First-principles data

Calculations on the Pb_{Al} defect (site 2 of 2) in monoclinic ScInAl₄N₆ (No. 8) (substitution level 1/12) with LAK yield a calculated largest Eg near the Fermi energy of 2.116 eV and a calculated energy separation between the highest filled and lowest empty states of 0.485 eV. With DFT-PBEsol, we obtain for monoclinic TaNbO₅ (No. 10) an a-axis length of 5.669 angstrom, a lattice parameter b of 3.560 angstrom, a c-axis length of 12.04 angstrom, a calculated density of 4.838 g cm⁻³, an avg. NN distance rNN of 1.857 angstrom and a lattice angle β of the conventional cell of 90.06 degrees. With PET-OMAD-S (machine-learned potential), we obtain for the Va_{Ta}× defect in tetragonal TaVN (No. 129) (24-atom cell, chemical potentials of the pure elements) an E_f of 3.1 eV. With hybrid DFT (HSE06), we obtain for rhombohedral Al₄P₂AsSb(112̄0) (No. 160) (d_slab = 10.1 Å) a CBM depth below vacuum of 4.3 eV. Calculations on a freestanding sheet of monoclinic Ta₂PdS₆ (No. 12) (1-layer slab) with DFT (LDA) yield a cleavage energy Ecl of 0.3 J m⁻². With DFT (r2SCAN), we obtain for rhombohedral Ni₃TeO₆ (nickel orthotellurate) (No. 146) (remark: not the ground state) a maximum local spin moment of 1.653 μB. As measured, it has an ordered moment of 1.93 μB (for Ni, 1.5 K, neutron powder diffraction). With DFT-PBE, we obtain for monoclinic Pb₃S₂Se(100) (No. 12) (d_slab = 19.3 Å) an avg. NN distance rNN of 2.869 angstrom, a distance between the top and bottom atomic planes of the slab of 17.41 angstrom and a shortest nearest-neighbor distance of 2.682 angstrom. With DFT-PBEsol, we obtain for Al6AsP2Sb3 (Pmm2) an average bond length from P to its 4 closest atoms of 2.419 angstrom. Calculations on tetragonal ordered Al₀.₅In₀.₅N(110) (No. 123) (d_slab = 4.4 Å) with HSE06@PBE yield a CBM depth below vacuum of 3.4 eV. Calculations on tetragonal Ni₃IrGe₂Si₂(100) (No. 107) (d_slab = 9.3 Å) with DFT-PBE yield an electronic density of states near the Fermi level (within about 0.2 eV) of 0.415 states/eV per atom. Calculations on tetragonal ordered InP₀.₂As₀.₈(100) (No. 82) (d_slab = 4.8 Å) with r2SCAN+rVV10 (remark: doubtful: it includes the strain energy of another functional's geometry) yield a surface formation energy of 1.1 J m⁻². Calculations on rhombohedral InGa₃AlP₅ (No. 160) with hybrid DFT (HSE06) yield a calculated Eg^dir of 2.091 eV. Calculations on a freestanding sheet of rhombohedral Hg₂AsI (No. 160) (1-layer slab) with PBE+D3(BJ) (remark: doubtful) yield an E_vac − EF of 3.9 eV. Calculations on the Va_{Sb}× defect (site 4 of 6) in monoclinic GaAl₅Sb₆ (No. 6) (24 atoms per supercell) with DFT-PBEsol yield a calculated energy separation between the highest filled and lowest empty states of 0.000 eV. Calculations on hexagonal BeZrB(112̄0) (No. 187) (d_slab = 6.8 Å) with DFT (LDA) (remark: doubtful: it includes the strain energy of another functional's geometry) yield a surface formation energy of 3.2 J m⁻². With DFT-PBE, we obtain for trigonal NiZnInSb(112̄0) (No. 156) (d_slab = 6.4 Å) an electronic density of states near the Fermi level (within about 0.2 eV) of 0.681 states/eV per atom. With DFT (LDA), we obtain for orthorhombic ordered Zr₀.₅Ti₀.₅O₂ (No. 51) (remark: doubtful: it includes the strain energy of another functional's geometry) an enthalpy of formation of -3.6 eV atom⁻¹. Experimentally, ZrTiO4 (Pbcn) has a formation enthalpy of -2024.1 kJ/mol (298 K). With PBE0, we obtain for Na2Li2Ta3NbO12 (R3) (remark: doubtful: it includes the strain energy of another functional's geometry) an enthalpy of mixing ΔH_mix from the R3 end members NaLiNb₂O₆ and NaLiTa₂O₆ of 1.614 meV per atom. Calculations on monoclinic RuCo₂(100) (No. 12) (d_slab = 9.0 Å) with DFT-PBEsol yield a magnetic moment of 0.9 Bohr magnetons per atom. Calculations on trigonal InYAl₂N₄(112̄0) (No. 156) (d_slab = 6.8 Å) with DFT-PBE yield a calculated Eg^dir of 1.470 eV. With PBE+D3(BJ), we obtain for a freestanding sheet of trigonal TiS₂ (titanium disulfide) (No. 164) (1-layer slab) a cleavage energy Ecl of 0.5 J m⁻². With r2SCAN+rVV10, we obtain for In2SeS (Cm) a calculated energy gap of 1.0 eV. Calculations on rhombohedral In₂CuIrSn₂(112̄0) (No. 166) (d_slab = 6.7 Å) with DFT (LDA) yield an avg. NN distance rNN of 2.663 angstrom, a distance between the top and bottom atomic planes of the slab of 4.741 angstrom and a shortest nearest-neighbor distance of 2.615 angstrom. With DFT (LDA), we obtain for rhombohedral molybdenum diboride(112̄0) (d_slab = 7.5 Å) an E_vac − EF of 5.2 eV. With DFT-PBE, we obtain for the Sn_{Ti} defect in cubic LiSrTiH₆ (No. 216) (substitution level 1/4) a total magnetization of the cell of 4 μB and a maximum local spin moment of 0.822 μB. Calculations on a sheet of Ta2MoReS8 (Cm) (2 layers) with r2SCAN+rVV10 yield an electronic density of states near the Fermi level (within about 0.2 eV) of 0.323 states/eV per atom. Calculations on Mn3Fe2RuAs3 (Amm2) with DFT-PBE (remark: doubtful: the cell and its end members may not have kept one structure) yield an enthalpy of mixing ΔH_mix from the P6̄2m end members MnFeAs and MnRuAs of 3.765 meV per atom. Calculations on a (100) slab of tetragonal Ni₂B (dinickel boride) (No. 140) (d_slab = 5.0 Å) with DFT (r2SCAN) yield a surface formation energy of 2.9 J m⁻². With PBE0@PBE, we obtain for orthorhombic YIn₂N₃(010) (No. 71) (d_slab = 7.2 Å) a CBM depth below vacuum of 3.1 eV. With DFT-PBE, we obtain for the Va_{Al}× defect (site 1 of 4) in trigonal GaAl₂N₃ (No. 156) (48 atoms per supercell) (remark: doubtful: the moment doesn't fit the electron count, so bands are partly filled on this k-mesh) a total magnetization of the cell of 1.875 μB and a maximum local spin moment of 0.397 μB. Calculations on trigonal ZrSiC₂ (No. 156) with DFT-PBEsol yield a cell volume per atom of 13 Å³/atom. With DFT (LDA), we obtain for α-lead fluoride(010) (No. 62) (d_slab = 7.7 Å) a CBM depth below vacuum of 2.5 eV.